Simulation summary

Within r2SCAN, Mn4CdGaC2 [P-6m2] is found to have a volume of 12.1 Å³ per atom. Within PBEsol, Fe₄Co₃Ni [I4/mmm, no. 139] is found to have a formation energy of 0.01 eV per atom. Within MS-B86bl, Y₃ZnGa₂ [P4/mmm, no. 123] is found to have a density of states within about 0.4 eV of the Fermi level of 0.562 states/eV per atom. TiWNiSi₃ [Amm2, no. 38] was studied in SCAN, where its density of states within about 0.2 eV of the Fermi level equals 0.472 states/eV per atom. Within HSE06, wurtzite-stannite Cu₂ZnGeS₄ (-1.6% uniaxial strain along [010]) is found to have a calculated band gap of 1.85 eV. When unstrained Cu2ZnGeS4 (Pmn21) is measured, the band gap is 2.07 eV (10 K, polarized absorption). Within LDA, SiHBr₃ [P6₃, no. 173] is found to have a lowest optical phonon at the zone centre (negative if imaginary) of 34.18 cm⁻¹. HgZn2Te3 [Imm2] was studied in AM05, where its formation energy equals -0.22 eV per atom. Within TM, La₂GaAl₂Sn [P6̄m2, no. 187] is found to have a volume of 24.9 Å³ per atom. Within r2SCAN, NiAlGe [F4̄3m, no. 216] is found to have a bulk modulus of 135 GPa. Within N12, Ir4Co [R-3m] is found to have a density of states within about 0.2 eV of the Fermi level of 1.082 states/eV per atom, a spin polarisation near the Fermi level of -9.03 % and a largest spin moment on one atom of 1.362 μB. Within HSE06+D3, LuHI2 [P63/mmc] is found to have a calculated band gap of 3.77 eV. Within HSE06+D3, SiCl₂F₃At [Cmce, no. 64] (at 0.5 GPa) (remark: doubtful: the cell isn't fully relaxed) is found to have an electron effective mass of 1.19 electron masses.